{"formula": "ZnGaAlS4", "sg": "I-4", "case": "Cu substituting for Zn, 1 in 5", "xc": "r2SCAN meta-GGA", "net spin magnetization integrated over the cell [Bohr magnetons]": 1, "max. atomic spin moment m_s [Bohr magnetons]": 0.406}
{"formula": "monoclinic In₂Ga₂N₃As", "sg": "Cm", "xc": "DFT (PBEsol)", "length of lattice vector a [Å]": 13.43, "lattice parameter b [Å]": 3.415, "c-axis lattice parameter [Å]": 6.231, "crystallographic density D_x [g cm⁻³]": 6.349, "⟨d_NN⟩ [Å]": 2.083, "conventional-cell β [degrees]": 117.2}
{"formula": "tetragonal NbPd₂(1 0 0) surface", "sg": "I4/mmm", "case": "10.0 Å slab", "xc": "DFT (PBEsol)", "density of electronic states g(E) within roughly 0.2 eV on either side of the Fermi level [states/eV per atom]": 1.186}
{"formula": "tetragonal MgPd₂Ag", "sg": "P4/mmm", "case": "neutral missing Mg atom (v_Mg), 32-atom cell, chemical potentials of the pure elements", "xc": "HSE06 hybrid DFT", "remark": "doubtful: it includes the strain energy of another functional's geometry", "formation energy E_f [eV]": 3.20}
{"formula": "rhombohedral VW₈Mo₄(10-11) surface", "sg": "R-3m", "case": "7.6 Å slab", "xc": "DFT (PBEsol)", "density of electronic states g(E) within roughly 0.2 eV on either side of the Fermi level [states/eV per atom]": 0.883}
{"formula": "orthorhombic MgMnSn₄", "sg": "Fmmm", "xc": "HISS", "density of electronic states g(E) within roughly 0.4 eV on either side of the Fermi level [states/eV per atom]": 0.401, "max. atomic spin moment m_s [Bohr magnetons]": 4.253}
{"formula": "rhombohedral HgInPSe(11-20) surface", "sg": "R3m", "case": "10.5 Å slab", "xc": "HISS", "electron affinity [eV]": 4.26}
{"formula": "Ga5N3As2", "sg": "C2", "xc": "PET-OMat-S+D3(BJ) (machine-learned potential)", "volume per atom [Å³ per atom]": 15.3}
{"formula": "tetragonal BaZn₂InSn(1 0 0) surface", "sg": "P4/nmm", "case": "9.3 Å slab", "xc": "r2SCAN+SOC", "remark": "doubtful", "density of electronic states g(E) within roughly 0.2 eV on either side of the Fermi level [states/eV per atom]": 0.364}
{"formula": "tetragonal MoCr₄", "sg": "I4/m", "xc": "DFT (PBEsol)", "elastic stiffness constant C33 [GPa]": 499.7, "elastic stiffness constant C44 [GPa]": 97.73, "Poisson's ratio (Hill)": 0.309, "longitudinal sound velocity v_l (polycrystalline) [km s⁻¹]": 7.225, "polycrystalline shear wave velocity [km s⁻¹]": 3.795, "Debye temperature from elastic wave velocities [K]": 551.0}
{"formula": "monoclinic Cs₂PbSbH", "sg": "P2₁/m", "xc": "DFT (PBEsol)", "softest optical mode frequency at q = 0 (negative if unstable) [cm⁻¹]": 18.32}
{"formula": "tetragonal NbV₄Pt₅(1 1 0) surface", "sg": "P4/mmm", "case": "7.6 Å slab", "xc": "HSE06 hybrid DFT", "density of electronic states g(E) within roughly 0.2 eV on either side of the Fermi level [states/eV per atom]": 0.817}
{"formula": "monoclinic La₆BiSe₅", "sg": "C2/m", "case": "Te-for-Se substitution (Te_Se) (site 1 of 3), 1 in every 15 substituted", "xc": "DFT-LDA", "density of electronic states g(E) within roughly 0.4 eV on either side of the Fermi level [states/eV per atom]": 0.510}
{"formula": "scheelite-type ScVO4", "sg": "I41/a", "xc": "DD-RSH-CAM", "theoretical largest energy gap near the Fermi level [eV]": 5.078, "theoretical HOMO-LUMO energy gap ΔE_HL [eV]": 5.078, "lab value": "ScVO4 (I41/amd): optical gap 3.49 eV (77 K, lowest band of the luminescence excitation spectrum)"}
{"formula": "rhombohedral ordered ZnSi₀.₇₅Ge₀.₂₅O₃", "sg": "R3", "xc": "DFT (PBEsol)", "conduction-band effective mass [mₑ]": 0.30}
{"formula": "tetragonal Pd₅BiSe₂", "sg": "I4/mmm", "case": "two-dimensional structure, 3-layer slab", "xc": "DFT-LDA", "density of electronic states g(E) within roughly 0.2 eV on either side of the Fermi level [states/eV per atom]": 0.591}
{"formula": "monoclinic barium orthotitanate", "sg": "P2₁/c", "case": "In-for-Ti substitution (In_Ti), 1 in every 4 substituted", "xc": "BEEF-vdW", "theoretical largest energy gap near the Fermi level [eV]": 3.000, "theoretical HOMO-LUMO energy gap ΔE_HL [eV]": 0.665}
{"formula": "orthorhombic Na₂PSe₃", "sg": "Cmce", "xc": "r2SCANh", "theoretical largest energy gap near the Fermi level [eV]": 2.813, "theoretical HOMO-LUMO energy gap ΔE_HL [eV]": 2.813}
{"formula": "tetragonal LaCoGeN", "sg": "P4/nmm", "xc": "r2SCAN+rVV10", "density of electronic states g(E) within roughly 0.2 eV on either side of the Fermi level [states/eV per atom]": 0.458}
{"formula": "monoclinic CoNi₂(1 1 0) surface", "sg": "C2/c", "case": "10.6 Å slab", "xc": "HSE06 hybrid DFT", "remark": "doubtful", "workfunction [eV]": 4.37}
{"formula": "orthorhombic Cr₃Co₅", "sg": "Cmmm", "xc": "DFT-LDA", "density of electronic states g(E) within roughly 0.4 eV on either side of the Fermi level [states/eV per atom]": 1.579, "max. atomic spin moment m_s [Bohr magnetons]": 0.000}
{"formula": "tetragonal LaGa₆", "sg": "P4/nbm", "case": "In-for-Ga substitution (In_Ga) (5-fold site), 1 in every 24 substituted", "xc": "r2SCAN meta-GGA", "length of lattice vector a [Å]": 6.108, "c-axis lattice parameter [Å]": 7.716, "mean dopant–neighbour distance over the 5 closest atoms [Å]": 2.743, "ΔV_atom/V_atom [%]": 1.084}
{"formula": "LaAgZn2", "sg": "Fm-3m", "case": "Sn substituting for Zn, 1 in 16", "xc": "r2SCAN+SOC", "density of electronic states g(E) within roughly 0.4 eV on either side of the Fermi level [states/eV per atom]": 0.417}
{"formula": "orthorhombic Mg₂Pt₅Au", "sg": "Pbam", "xc": "r2SCAN meta-GGA", "length of lattice vector a [Å]": 5.591, "lattice parameter b [Å]": 11.18, "c-axis lattice parameter [Å]": 3.960}
{"formula": "Ti3PtSi4", "sg": "Pm", "case": "W substituting for Ti (site 3 of 3), 1 in 12", "xc": "optB88-vdW", "density of electronic states g(E) within roughly 0.4 eV on either side of the Fermi level [states/eV per atom]": 0.599}
{"formula": "hexagonal TiV₂(10-10) surface", "sg": "P6₃/mmc", "case": "4.3 Å slab", "xc": "DFT-LDA", "remark": "doubtful: it includes the strain energy of another functional's geometry", "E_surf [J/m2]": 2.42}
{"formula": "Ni3Bi2Te2", "case": "(001) film, about 12 Å thick (on the ordered crystal's own axes), with Sb for the outermost Bi", "xc": "HSE06 hybrid DFT", "theoretical energy band gap [eV]": 0.00}
{"formula": "Ga4AlAs5", "sg": "Cm", "case": "(010) surface, 4.0 Å film", "xc": "HSE06@PBE", "electron affinity [eV]": 3.39}
{"formula": "rhombohedral Ti₄Ir₂Co", "sg": "R-3m", "xc": "DFT (PBEsol)", "density of electronic states g(E) within roughly 0.4 eV on either side of the Fermi level [states/eV per atom]": 0.914, "spin polarisation in the vicinity of the Fermi level [%]": 10.79, "max. atomic spin moment m_s [Bohr magnetons]": 0.484}
{"formula": "Ca2Cu3O5", "sg": "Cmmm", "case": "(100) surface, 7.7 Å film", "xc": "HSE06 hybrid DFT", "theoretical energy band gap [eV]": 0.00}
{"formula": "monoclinic Cs₂K₂OsO₄(0 1 0) surface", "sg": "C2/m", "case": "12.8 Å slab", "xc": "DFT (PBEsol)", "magnetization M [Bohr magnetons per atom]": 0.22}
{"formula": "Cs2TlSb", "sg": "P21/m", "xc": "DFT (PBEsol)", "softest optical mode frequency at q = 0 (negative if unstable) [cm⁻¹]": 21.58}